Calculated properties

| Crystal | Space group | Case | Theory | Result | measured |
|---|---|---|---|---|---|
| KSbO3 | R-3 | - | PET-OMAD-S (machine-learned potential) | Hill-averaged shear modulus G_H 32.33 GPa; polycrystalline Young's modulus (Hill) 83.70 GPa; C11 162.3 GPa; C12 75.91 GPa; C13 26.39 GPa; C33 83.84 GPa | - |
| Li8Se3S | Pm-3m | - | PET-OMAD-S (machine-learned potential) | Hill-averaged shear modulus G_H 25.84 GPa; polycrystalline Young's modulus (Hill) 61.98 GPa; ω_max(Γ) of the simulation cell 464.5 cm⁻¹; mixing enthalpy with respect to Fm-3m Li2S and Fm-3m Li2Se 4.368 meV atom⁻¹; Poisson's ratio from the Hill-averaged bulk and shear moduli 0.199; longitudinal sound velocity v_l (polycrystalline) 5.084 km/s | - |
| zinc-blende MgSe | #216 | - | PET-OMAD-S (machine-learned potential) | Hill-averaged shear modulus G_H 11.07 GPa; polycrystalline Young's modulus (Hill) 30.66 GPa; C11 52.20 GPa; C12 40.24 GPa; C44 16.71 GPa; ω_max(Γ) of the simulation cell 301.3 cm⁻¹ | - |
| HfMoSi4 | #123 | - | MACE-MPA-0 (machine-learned potential) | Hill-averaged shear modulus G_H 128.5 GPa; polycrystalline Young's modulus (Hill) 311.0 GPa; C11 327.9 GPa; C12 136.2 GPa; C13 75.12 GPa; C33 381.5 GPa | - |
| BaMg2Bi2 | C2/m | - | PET-OMAD-S (machine-learned potential) | Hill-averaged shear modulus G_H 19.89 GPa; polycrystalline Young's modulus (Hill) 49.40 GPa; Poisson's ratio from the Hill-averaged bulk and shear moduli 0.242; longitudinal sound velocity v_l (polycrystalline) 3.119 km/s; polycrystalline transverse sound velocity 1.819 km/s; elastic Debye temperature θ_D 186.6 K | - |
| 3C-SiC | F-43m | at 20 GPa | GGA-PBEsol | Hill-averaged shear modulus G_H 201.1 GPa; polycrystalline Young's modulus (Hill) 491.4 GPa; C11 463.2 GPa; C12 210.4 GPa; C44 274.4 GPa | SiC (3C, F-43m) at ambient pressure: Young's modulus 448 GPa; SiC (F-43m) at ambient pressure: C44 236 GPa; SiC (cubic, F-43m) at ambient pressure: C11 390 GPa, C12 142 GPa; SiC (β, F-43m) at ambient pressure: shear modulus 191 GPa |
| AgMo | #129 | - | PET-OMAD-S (machine-learned potential) | Hill-averaged shear modulus G_H 47.16 GPa; polycrystalline Young's modulus (Hill) 129.1 GPa; C11 237.9 GPa; C12 173.4 GPa; C13 138.2 GPa; C33 163.1 GPa | - |
| Al2S3 | #9 | - | GGA-PBEsol | Hill-averaged shear modulus G_H 23.95 GPa; polycrystalline Young's modulus (Hill) 58.01 GPa; Poisson's ratio from the Hill-averaged bulk and shear moduli 0.211; longitudinal sound velocity v_l (polycrystalline) 5.277 km/s; polycrystalline transverse sound velocity 3.193 km/s | - |